B1 NbC by GGA-PBEsol → volume 11 Å³/atom; vs experimental value: volume = 11.16 Å³/atom (diffraction)
V4CN3 in Pm-3m, at 7.5 GPa by LDA (VWN) → calculated band gap 0.0 eV